compound, symmetry, case, observed, method, remark, result
HfZr3Se12, "Cm, no. 8", uniaxially strained by -1.5% along [010], -, HSE06+D3, -, a 10.81 Å; unit-cell edge length b 7.364 Å; lattice constant c 10.48 Å; calculated density 6.080 g/cm^3; avg. NN distance rNN 2.519 Å; minimum first-shell coordination distance d_min of Se 2.332 Å
PdAgCuO4, "Imma, no. 74", -, -, HSE06, doubtful, calculated direct band gap 0.779 eV
BaSrFe2O6, "P4/mmm, no. 123", sheared by +2.25% between the [001] and [100] axes, -, r2SCAN, doubtful, spin polarization near EF 29.78 %
Sr2TaNbN2O4, "P4cc, no. 103", pressure: 7.5 GPa, -, SevenNet-0 (machine-learned potential), -, average volume per atom 12.9 Å^3/atom
CrPt3As2, "Ibam, no. 72", -, -, PBEsol, not the ground state, ΔHf -0.07 eV per atom
TaMnPt2, "I4/mmm, no. 139", -, -, PBEsol, -, density of states within about 0.2 eV of the Fermi energy 0.570 states/eV per atom; Fermi-surface average of vF 4.810 10⁵ m/s; spin polarization near EF -21.37 %; largest local spin magnetic moment μ_spin 2.781 μB; magnetocrystalline anisotropy energy (positive for an easy axis) -0.902 meV per atom; MAE density (easy axis if positive) -9.832 MJ/m³
Mg3Y3AgCuZn, "P-6, no. 174", -, -, mBEEF, doubtful: it includes the strain energy of another functional's geometry, ΔHf -0.33 eV per atom
In6NP3As2, "Pm, no. 6", -, -, r2SCAN, -, a 7.132 Å; unit-cell edge length b 4.117 Å; lattice constant c 10.06 Å; calculated density 5.318 g/cm^3; avg. NN distance rNN 2.441 Å; angle between the a and c axes of the conventional cell 90.43 deg
Ir5Ni4, "I4/mmm, no. 139", -, -, SevenNet-l3i5 (machine-learned potential), without LO-TO splitting, highest optical phonon frequency at Γ 246 cm-1
CaGe2P2, "R-3m, no. 166", +1.6% biaxial (0001) strain at constant perpendicular cell length, -, r2SCAN, -, calculated band gap Eg 0.00 eV
CaCd5As4, "P-3m1, no. 164", -, -, BLYP, -, ΔHf -0.35 eV per atom
TiSn3SSe7, "P3m1, no. 156", pressure: 2 GPa, -, SCAN+rVV10, -, average volume per atom 23.6 Å^3/atom
ZrNiSi, "P-62m, no. 189", at the lattice parameters of ZrRuSi, -, r2SCAN, -, "avg. NN distance rNN 2.586 Å; ⟨dNN⟩ (Ni site, 12-fold coordination) 2.819 Å"
Zn5SnS5Se, "Pm, no. 6", -, -, PBEsol, doubtful, harmonic mean of the directional hole effective masses 0.648 m₀
hexagonal Be3N2, -, -, -, PBEsol, -, CBM effective mass 0.34 m₀
Mo2V2C3, "R3m, no. 160", -, -, SCAN+rVV10, -, density of states within about 0.2 eV of the Fermi energy 0.572 states/eV per atom
IrRhSn4, "P4/mmm, no. 123", -, -, RPA@r2SCAN, -, ΔHf -0.37 eV per atom
USb, P63/mmc, started as NiAs type, USb (Fm-3m): volume 29.66 Å³/atom (diffraction), PBEsol, -, average volume per atom 28.1 Å^3/atom
InGa6N7, "R3m, no. 160", -, -, r2SCAN-L, -, calculated band gap Eg 0.82 eV
IrCuNi2Al4, "R-3m, no. 166", -, -, PBEsol, -, density of states within about 0.2 eV of the Fermi energy 0.304 states/eV per atom; G_Hill 82.40 GPa; polycrystalline Young's modulus (Hill) 214.1 GPa; elastic stiffness constant C11 312.3 GPa; elastic stiffness constant C12 122.5 GPa; elastic stiffness constant C13 95.73 GPa
Nb2PtAg3, Pmm2, -, -, SCAN, doubtful: it includes the strain energy of another functional's geometry, ΔHf -0.03 eV per atom
Ti2PSn, "P63/mmc, no. 194", -, -, HSE06, -, calculated band gap Eg 0.00 eV
Al3BNAs3, "Cm, no. 8", -, -, MS0, doubtful: it includes the strain energy of another functional's geometry, ΔHf -0.35 eV per atom
PdRu8, "I4/mmm, no. 139", -, -, r2SCAN+SOC, -, density of states within about 0.2 eV of the Fermi energy 1.039 states/eV per atom
MnPd3PtNi3, "P-4m2, no. 115", -, -, PBEsol, doubtful, density of states within about 0.2 eV of the Fermi energy 1.268 states/eV per atom; spin polarization near EF -30.44 %; largest local spin magnetic moment μ_spin 3.327 μB
AgAuZnSiS4, "I-4, no. 82", ε_biax = +2% in the (001) plane, -, r2SCAN, -, CBM effective mass 0.19 m₀
Ti3MoAl2, "Cmmm, no. 65", -, -, EAM (force field), -, bulk modulus B0 101 GPa
La4AgZn2Al, "C2/m, no. 12", R-3m ordered phase, -, HSE06, -, calculated band gap Eg 0.00 eV
Al2TaNbO8, "Cm, no. 8", ε_biax = -1% in the (100) plane, -, SevenNet-0+D3(BJ) (machine-learned potential), -, elastic strain energy 2.336 meV per atom; mean biaxial stress (tension positive) -3.149 GPa
Al3In3P2N3Sb, Pmm2, -0.5% biaxial strain in the (100) plane, -, HSE06, -, calculated band gap Eg 0.00 eV
Gd2S3-type Y2O3, Pnma, at 10 GPa, Y2O3 (Ia-3) at ambient pressure: band gap 5.6 eV (approximate), HSE12, -, calculated band gap Eg 4.68 eV
RuSn2, Fm-3m, -, -, HSE06, -, calculated band gap Eg 0.00 eV